First-principles data

## BaRuFeSe₆ (barium ruthenium iron selenide) (P312)
LDA results
net moment: 0.15 μB per atom

## rhombohedral BaTiO3 (R3m), -2.4% uniaxial strain along [1-100]
PBEsol results
calculated band gap: 2.11 eV
experiment: unstrained BaTiO3 (perovskite, P4mm): band gap 3.3 eV (approximate)

## Fe-Co compound Fe₂Co (P3̄m1), +3% biaxial strain in the (0001) plane
mBEEF results
net moment: 2.42 μB per atom

## Zr-Ta-Ir compound Zr₂TaIr (P4₂/mmc)
vdW-DF-cx results
density of states within about 0.2 eV of the Fermi level: 0.926 states/eV per atom

## BeHg₄Se₅ (beryllium mercury selenide) (I4̄)
MACE-MPA-0 (machine-learned potential) results
lowest optical phonon at the zone centre (negative if imaginary): 23.62 cm⁻¹

## CuAgCdSnS₂Se₂ (P1)
PBEsol results
shear modulus (Hill average): 18.71 GPa
Young's modulus (Hill average): 51.04 GPa
highest zone-centre vibration of the computed cell: 318.8 cm⁻¹
energy of mixing from Ag2CdSnS2Se2 and Cu2CdSnS2Se2 in the C2 structure: -2.428 meV/atom
Poisson's ratio (Hill average): 0.364
longitudinal speed of sound in a polycrystal: 4.006 km/s

## Co-Cu-In compound CoCu₂In₂ (P3m1), at 4 GPa
PBEsol results
density of states within about 0.2 eV of the Fermi level: 0.715 states/eV per atom

## SnBi2Se2Te2 (R3m), +1.6% biaxial strain in the (0001) plane
rVV10 results
strain normal to the (0001) plane: -1.833 %

## In₂GaAsBi₂ (Cm)
PBEsol results
volume: 25.6 Å³ per atom

## alpha-stannous selenide
PET-OMAD-S (machine-learned potential) results
remark: doubtful: it includes the strain energy of another functional's geometry
energy of formation: -0.44 eV per atom
experiment: formation enthalpy -88.7 kJ/mol (298.15 K)

## SnGe3S4 (Pm)
Hartree-Fock results
calculated band gap: 6.02 eV
experiment: Ge0.75Sn0.25S (Pnma): band gap 1.4 eV (nanostructure, diffuse reflectance)

## Sr₂ZnSi (strontium zinc silicide) (Amm2)
WC results
density of states within about 0.2 eV of the Fermi level: 0.619 states/eV per atom
mean Fermi velocity: 2.420 10⁵ m/s

## BeHg2Zn2Te5 (R3m)
r2SCAN results
lattice constant a: 4.380 Å
lattice constant c: 54.29 Å
density: 6.512 g/cm³
mean distance to the nearest neighbour: 2.644 Å

## Pb₂SnSTe₂ (P3m1), +1.6% biaxial strain in the (0001) plane
HSE06 results
volume: 31.5 Å³ per atom

## InB4NAs4 (R3m), -1.2% biaxial strain in the (10-10) plane
MACE-MPA-0 (machine-learned potential) results
energy relative to the unstrained cell: 2.930 meV/atom
mean in-plane stress, positive in tension: -2.736 GPa

## Ca2SnP2 (Cmc21)
PBEsol results
remark: doubtful
mean electronic relative permittivity: 13.73
long-wavelength refractive index (mean over directions): 3.706